Formula, Space group, System, Theory, Calculated band gap [eV], measured
Sr2Sc2O5, P4/mmm, -1% axial strain in the [100] direction, HSE06, 3.50, -
Mg2Pt3Si, R-3m, -, sX-LDA, 0.00, -
C10H5ClO3, P-1, -, HSE06+D3, 4.01, -
La4NiPdN4, Cmmm, +1.2% isotropic strain within the (001) plane, GAM, 0.00, -
Nb2FeNi9, P4/mmm, -, HSE06, 0.00, -
HgTl4P4Te, R3m, -, r2SCANh+SOC, 0.15, -
CoPd3, I4/mmm, -, HSE06, 0.00, -
Ga2TeSe, P63mc, +1.6% isotropic strain within the (0001) plane, LDA, 0.20, "GaTe0.5Se0.5 (alloy, monoclinic, C2/m): band gap 1.8 eV (nanostructure, photoluminescence)"
delta-Al3Ni2, P-3m1, under +0.75% shear between [1-100] and [0001], HSE06, 0.00, -
Ba6SnO8, Fm-3m, +3% isotropic strain within the (001) plane, SCAN0, 3.51, -
ZrTiSnSe6, P3m1, -, rev-vdW-DF2, 0.00, -
HfTiSnS6, P3m1, -, HSE06, 1.34, -